Calculated properties

Calculations on Al3PAs2 [Imm2] (+1% uniaxial strain along [010]) with PBEsol (remark: without LO-TO splitting) yield a top optical phonon of 413 cm-1.
With LDA, we obtain for diamond (C) (remark: without LO-TO splitting) a top optical phonon of 1334 cm-1. Experiment gives C (Fd-3m) a highest zone-centre phonon of 1332 cm⁻¹ (diamond, single crystal, Raman).
With PBE, we obtain for Cu3TeS3Cl [R3m] (remark: without LO-TO splitting) a top optical phonon of 334 cm-1. When Cu3TeS3Cl (R3m) is measured, the highest zone-centre phonon is 359 cm⁻¹ (powder, Raman).
With PET-OMat-S (machine-learned potential), we obtain for CaMnO3 [I4/mcm] (remark: without LO-TO splitting) a top optical phonon of 669 cm-1.